Simulation summary

sulvanite-type Cu₃NbS₄
functional: revTPSS
computed minimum direct energy gap: 2.100 eV

Ba2IrNiZn6 (R-3m), +2% uniaxial strain along [1-100], other dimensions held
functional: r²SCAN
electronic DOS in a window of about ±0.2 eV centered on the Fermi energy: 0.276 states/eV per atom
ΔE vs. the undeformed cell: 2.662 meV atom⁻¹
applied uniaxial stress (σ > 0 for tension): 1.959 GPa

Ga₂Al₃P₅ (No. 160)
functional: r²SCAN
hole eff. mass (directional harmonic avg.): 0.299 mₑ

Pd3Se4 (Fd-3m)
functional: HSE12s
mean atomic volume: 20.5 Å³ per atom

B-Ta2O5 (C2/c), -1.5% uniaxial strain along [100]
functional: GW (G0W0@r2SCAN)
computed minimum direct energy gap: 5.015 eV
experiment: unstrained Ta2O5 (Amm2): band gap = 4.0 eV (powder, diffuse reflectance)

La2CdPtO6 (R-3), -2.4% uniaxial strain along [1-100]
functional: TM
computed band gap: 1.89 eV

HgZn₄SSe₄ (No. 160)
functional: r²SCAN
hole eff. mass (directional harmonic avg.): 0.313 mₑ

TaWNb₂Si₄As₄ (No. 107)
functional: r²SCAN
crystal density: 8.363 g/cm3
mean NN distance: 2.597 Å
a-axis lattice constant: 4.943 Å
cell parameter along the c axis: 15.64 Å
mean distance between the arsenic site and the 9 closest atoms: 2.855 Å

ZrSe3 (Cmcm), at 4 GPa
functional: rev-vdW-DF2
mean atomic volume: 21.6 Å³ per atom
experiment: ZrSe3 (P21/m) at ambient pressure: volume = 23.89 Å³/atom (diffraction)

HgCd₃Se₃Te (No. 156)
functional: r²SCAN
E_f: -0.59 eV per atom

C₅H₁₂N₂S (No. 14), under 1 GPa
functional: r2SCAN+D3(BJ)
computed minimum direct energy gap: 4.269 eV

Hf5MoRu4 (P4/mmm)
functional: MS0
electronic DOS in a window of about ±0.2 eV centered on the Fermi energy: 0.434 states/eV per atom

ST12 Ge, ε_biax = -0.5% in the (001) plane
functional: HSE06
average electron effective mass: 0.11 mₑ
experiment: unstrained Ge (Fd-3m): electron mass = 1.64 m_e (heavy electrons (larger of two masses))

Cd2Pb2SnSe5 (I4/mmm), at 4 GPa
functional: LDA
electronic DOS in a window of about ±0.2 eV centered on the Fermi energy: 0.128 states/eV per atom

CoPd₅ (No. 65), under 5 GPa
functional: PET-OMat-S (machine-learned potential)
mean atomic volume: 14.3 Å³ per atom

Mn₂Co₃Ge (No. 164)
functional: WC
electronic DOS in a window of about ±0.2 eV centered on the Fermi energy: 0.360 states/eV per atom
degree of spin polarisation around EF: 99.05 %
largest local spin magnetic moment μ_spin: 2.892 μ_B